1. ClH₆IO₂ (space group R3m), biaxial ε∥ = -2%, (0001) plane: rVV10 (remark: without LO-TO splitting) ω_max(Γ) 2905 cm⁻¹
2. 15R-zinc sulfide, biaxial ε∥ = -0.8%, (0001) plane: DFT (PBEsol) (remark: without LO-TO splitting) ω_max(Γ) 342 cm⁻¹ [measured: unstrained ZnS (F-43m): highest zone-centre phonon 277 cm⁻¹ (Raman scattering at room temperature)]
3. half-Heusler MgPtSb (space group F-43m): WC (remark: without LO-TO splitting) ω_max(Γ) 245 cm⁻¹
4. GaLi₂ (space group Cmcm), ε = +2% along [010], all other strain components zero: DFT (PBEsol) (remark: without LO-TO splitting) ω_max(Γ) 412 cm⁻¹